At the DFT-r2SCAN level, NH4NiF3 (I4/mcm) shows a site magnetic moment (max.) of 1.69 μB, a Js of 0.00 T and a FM stabilisation energy against the most favourable competing order of -102 meV per magnetic atom.
At the r²SCAN+U level, Fe2O3 (iron(III) oxide) (Ima2, orthorhombic) shows a site magnetic moment (max.) of 4.00 μB, a Js of 0.26 T and a FM stabilisation energy against the most favourable competing order of -244 meV per magnetic atom. In experiments on Fe2O3 (α, corundum, R-3c), the ordered moment is 5 μB (for Fe, approximate, neutron diffraction). In experiments on Fe2O3 (γ (maghemite)), the saturation magnetisation is 0.503 T (bulk).
According to r²SCAN+rVV10, Ba5BiTl2 (I4/mcm, tetragonal) has a site magnetic moment (max.) of 0.13 μB, a Js of 0.03 T, a modulus of the electron spin polarization P(EF) of 75 % and a FM stabilisation energy against the most favourable competing order of 49.8 meV per magnetic atom.
At the DFT-PBE level, PdSc2Te (Fm-3m, cubic) shows a site magnetic moment (max.) of 0.44 μB, a Js of 0.21 T, a modulus of the electron spin polarization P(EF) of 29 % and a FM stabilisation energy against the most favourable competing order of 28 meV per magnetic atom.
At the DFT-r2SCAN level, γ′-AlCo3 shows a site magnetic moment (max.) of 1.61 μB, a Js of 1.16 T, a modulus of the electron spin polarization P(EF) of 31 % and a FM stabilisation energy against the most favourable competing order of 87 meV per magnetic atom.
At the DFT-r2SCAN level, FeKTe2 (C2/c, monoclinic) shows a site magnetic moment (max.) of 3.33 μB, a Js of 0.00 T and a FM stabilisation energy against the most favourable competing order of -343 meV per magnetic atom.
According to DFT-r2SCAN, C3CaCo3La3 (Amm2, orthorhombic) has a site magnetic moment (max.) of 1.21 μB, a Js of 0.00 T, a modulus of the electron spin polarization P(EF) of 0.0 % and a FM stabilisation energy against the most favourable competing order of -112 meV per magnetic atom.
At the DFT-HSE06 level, alpha-MnS (Fm-3m) shows a site magnetic moment (max.) of 4.43 μB, a Js of 0.00 T and a FM stabilisation energy against the most favourable competing order of -73 meV per magnetic atom. Experimentally, it has an ordered moment of 5 μB (α, for Mn, 4.2 K).
According to r²SCAN+U, Fe2Mo2O9 (Immm, orthorhombic) has a site magnetic moment (max.) of 3.70 μB, a Js of 0.00 T and a FM stabilisation energy against the most favourable competing order of -174 meV per magnetic atom.
At the DFT-r2SCAN level, B2MnNiO6 (R-3, rhombohedral) shows a site magnetic moment (max.) of 2.48 μB, a Js of 0.14 T and a FM stabilisation energy against the most favourable competing order of -21 meV per magnetic atom.
At the r²SCAN+U level, As2CoO6 (P-31m, trigonal) shows a site magnetic moment (max.) of 2.67 μB, a Js of 0.00 T and a FM stabilisation energy against the most favourable competing order of -7 meV per magnetic atom. In the lab, As2CoO6 (P-31m) shows an ordered moment of 2.66 μB (for Co, low-temperature neutron powder diffraction).
According to DFT-r2SCAN, Cs2GdMn(CN)6 (Fm-3m) has a site magnetic moment (max.) of 6.88 μB, a Js of 0.25 T and a FM stabilisation energy against the most favourable competing order of 0.0 meV per magnetic atom.